* HfTi3Si2C6 (P3m1), +0.8% uniaxial strain along [11-20]: MACE-MPA-0 (machine-learned potential) strain energy 0.351 meV per atom, axial stress under uniaxial loading (tensile positive) 1.116 GPa
* Ta2NiSi2 (P4/mbm): TM mean atomic volume 14 Å^3/atom
* Ga4Al2P3As3 (Pm): r²SCAN formation energy -0.5 eV per atom
* CuAuSn (R-3m): GGA-PBEsol mean atomic volume 19 Å^3/atom
* W3Mo4 (Fmm2), +1.6% strain applied along the [001] axis: r²SCAN DOS near EF (about ±0.2 eV) 0.524 states/eV per atom, strain energy 4.111 meV per atom, axial stress under uniaxial loading (tensile positive) 5.307 GPa
* CaCuBi (F-43m): GGA-PBEsol (remark: without LO-TO splitting) highest-frequency Γ mode without LO–TO splitting 193 cm⁻¹
* Hf2TiPd2Ni2Sb4 (Pm), at 8 GPa: r2SCAN-L DOS near EF (about ±0.4 eV) 0.376 states/eV per atom
* Ba2LaTaO6 (R-3), -0.5% biaxial strain in the (11-20) plane: r²SCAN mean atomic volume 16 Å^3/atom
* LaCuSO (R3m): GGA-PBEsol formation energy -1.8 eV per atom
* YGa (Cmcm), +2% strain applied along the [100] axis: HSE06 mean atomic volume 24 Å^3/atom; vs experiment: unstrained YGa (Cmcm): volume 23.79 Å³/atom (diffraction)
* TiPd2In (P4/mmm): HSE06 theoretical band gap Eg 0.0 eV
* NbS3-I (P-1): r2SCAN+D3(BJ) mean atomic volume 19 Å^3/atom
* Hf3NiN (Cmcm): BEEF-vdW DOS near EF (about ±0.2 eV) 0.457 states/eV per atom
* Hf7AlN2 (Fm-3m): PET-MAD-S 1.6 (machine-learned potential) mean atomic volume 18 Å^3/atom
* NbAu4 (I4/m): HSE06 mean atomic volume 17 Å^3/atom
* FeCo3 (Pmmn): GGA-PBEsol (remark: doubtful: the run may have ended in a false, metastable or unconverged electronic or spin state) DOS near EF (about ±0.4 eV) 1.576 states/eV per atom, DOS spin polarization near EF -0.54 %, largest atomic spin magnetic moment 2.323 μ_B
* Hg3SnSe2Br6 (C2/m): GLLB-SC harmonic mean of the directional hole effective masses 0.990 mₑ
* SiO2 (Cc): r2SCAN0 theoretical Eg^dir 8.496 eV; vs experiment: SiO2 (P42/mnm): optical gap 8.75 eV (single crystal, 290 K, optical absorption threshold)
* Ba4Zr3TiO12 (P4/mmm), at 6 GPa: r²SCAN unit-cell parameter a 4.120 angstrom, lattice parameter c 16.39 angstrom, volumetric mass density 6.343 g/cc, ⟨dNN⟩ 2.202 angstrom, minimum distance from O to its nearest neighbors 1.914 angstrom, longest O bond length in the first coordination shell 2.109 angstrom
* stannite Cu2ZnSiTe4 (I-42m), +3% uniaxial strain along [110], other dimensions held: HSE06 theoretical band gap Eg 0.9 eV; vs experiment: unstrained Cu2ZnSiTe4 (stannite, I-42m): band gap 1.47 eV (300 K, direct)
* ScInAlN3 (P3m1), -1.2% uniaxial strain along [0001]: r²SCAN CBM effective mass 0.29 mₑ
* Sn4Si7C (Pm): HSE06 (remark: doubtful: it includes the strain energy of another functional's geometry) formation energy 0.4 eV per atom
* NiTi (P31m), uniaxial ε_[0001] = +2%, ε⊥ = 0: r²SCAN (remark: doubtful: the average over energy may be far from the value at the Fermi level itself, and can even change the other way) DOS near EF (about ±0.4 eV) 0.925 states/eV per atom
* In4Sn4BiSb3 (Cm): PET-MAD-S 1.6 (machine-learned potential) mean atomic volume 30 Å^3/atom
* Zr2ZnN (Cmcm): r²SCAN mean atomic volume 16 Å^3/atom
* Ti2SnPtSe8 (P2/m): rev-vdW-DF2 formation energy -0.7 eV per atom
* Co2S (Cmcm), applied [001]–[100] shear of +3%: rev-vdW-DF2 DOS near EF (about ±0.2 eV) 1.042 states/eV per atom, strain energy 4.644 meV per atom, tangential stress 3.563 GPa
* Ti2RuNiBi2 (I-42d), (001) plane strained biaxially by -0.8%: HSE06 CBM effective mass 0.74 mₑ
* Hf3Zr6Ti3Fe2Se4 (P31m), at 6 GPa: GGA-PBEsol DOS near EF (about ±0.4 eV) 0.776 states/eV per atom
* W2MoS4Te2 (Cm): r2SCAN+D3(BJ) harmonic mean of the directional hole effective masses 0.838 mₑ
* CIN (P4/nmm): r2SCAN+rVV10 (remark: doubtful) CBM effective mass 1.32 mₑ
* Cd4GeTe5 (R-3m): LDA (remark: doubtful: it includes the strain energy of another functional's geometry) formation energy -0.2 eV per atom